At the rigid-ion Morse (force field) level, Ba2TiSnO6 (space group Pmm2) (+1.5% biaxial strain in the (001) plane) (remark: doubtful) shows a V/N of 14 A^3/atom.
According to MACE-MPA-0 (machine-learned potential), ordered Sn₀.₇₅Ge₀.₂₅O₂ (space group P2) (+2% strain applied along the [010] axis) has a strain energy of 2.771 meV atom⁻¹ and a σ (uniaxial, tension positive) of 3.823 GPa.
At the PET-OMAD-S (machine-learned potential) level, chalcopyrite MgSiN₂ (+0.8% strain applied along the [001] axis) shows a V/N of 11 A^3/atom.
At the PBE+U level, Cs4NiGe2O7 (space group P-1) shows a highest spin magnetic moment among all atomic sites of 1.750 Bohr magnetons.
At the DFT-PBEsol level, a freestanding sheet of ZrSnS₂Se₂ (remark: doubtful) shows a work function φ of 6.3 eV.
According to DFT-PBE, CdCu₃S₄ (space group P4mm) has a near-Fermi-level density of states (DOS, window half-width ≈ 0.2 eV) of 0.338 states/eV per atom.
At the AM05 level, CdSnS₂ (space group R3m) shows a computed energy band gap of 0.8 eV.
At the PET-OMat-S (machine-learned potential) level, wurtzite InN (space group P6₃mc) ((10-10)-plane biaxial strain: +1.5%, cell clamped out of plane) shows a lowest zone-center optical phonon frequency (negative if imaginary) of 85.68 cm⁻¹.
According to Tersoff (force field), ordered Ge₀.₂₅Si₀.₇₅ (space group P-4m2) (biaxially strained by +3% in the (100) plane) (remark: without LO-TO splitting) has an ω_max(Γ) of 499 cm⁻¹. When Ge0.25Si0.75 (diamond-type random alloy, Fd-3m) is measured, the highest zone-centre phonon is 502 cm⁻¹ (film, 300 K, Raman scattering).
According to LDA (VWN), NaLaZr₂O₆ (space group Fm-3m) (remark: doubtful: it includes the strain energy of another functional's geometry) has a total energy with respect to the Cm structure of 112.0 meV atom⁻¹.
According to DFT (LDA), YSeH (space group P-6m2) (+2.4% strain along [11-20], no Poisson relaxation) (remark: without LO-TO splitting) has an ω_max(Γ) of 1113 cm⁻¹.
At the DFT (LDA) level, 33R-SiC (-3% strain applied along the [1-100] axis) shows an electron band mass of 0.48 m₀. Experiment gives unstrained SiC (α, P63mc) an electron mass of 0.6 m_e (averaged effective mass).
At the PET-OMAD-S (machine-learned potential) level, V₄CP₂ (space group P-62m) (-3% strain applied along the [11-20] axis) (remark: doubtful: the cell isn't fully relaxed) shows a V/N of 11 A^3/atom.
At the DFT-PBEsol level, BaCaSn₂O₆ (space group P4/mmm) (remark: doubtful) shows a directionally averaged hole effective mass (harmonic mean) of 1.049 m₀.
According to PET-OMAD-S+D3(BJ) (machine-learned potential), Ga₃Al₂P₃As₂ (space group R3m) (shear strain of +3% between the [0001] and [1-100] directions) has a strain energy of 2.101 meV atom⁻¹ and a τ of 1.067 GPa.
According to DFT (LDA), a freestanding sheet of Zn₂NBr (-1% in-plane biaxial strain) (remark: without LO-TO splitting) has an ω_max(Γ) of 642 cm⁻¹.
According to PET-OMAD-S (machine-learned potential), ordered PbS₀.₅Se₀.₅ (space group P3m1) has a C11 of 45.71 GPa, a C12 of 55.68 GPa, a C13 of 6.98 GPa, a C33 of 78.02 GPa and a C44 of 12.67 GPa.
According to DFT-PBE, TlCu7O4 (space group P2/m) has a formation energy from the elements of -0.4 eV atom⁻¹.
At the DFT-PBE level, In₃AlP₂As₂ (space group R3m) (+1.5% strain applied along the [1-100] axis) shows a lattice constant a of 4.255 Å, a lattice parameter c of 41.19 Å, a density of 4.545 g/cm³, a mean nearest-neighbour distance of 2.548 Å, a shortest In–neighbor distance in the first coordination shell of 2.574 Å and a largest In–ligand distance in the first coordination shell of 2.685 Å.
At the r²SCAN+rVV10 level, PbBr₂ (space group Pnma) (-1% strain applied along the [100] axis) shows a V/N of 36 A^3/atom.
At the HSE06@PBE level, GeSi5N8 (space group Pm) (+1.5% biaxial strain in the (001) plane, other dimensions held) shows a computed lowest direct band-gap energy E_dir of 5.324 eV.
At the SCAN level, Li2H2SeO5 (space group P21) shows an electron band mass of 0.75 m₀.
According to hybrid DFT (HSE06), Sc₂Al₃BN₆ (space group P3m1) has a computed lowest direct band-gap energy E_dir of 3.675 eV.
At the DFT (r2SCAN) level, RuPdNi₂Ge₄ (space group Pm) (biaxially strained by -1.5% in the (001) plane) shows a V/N of 14 A^3/atom.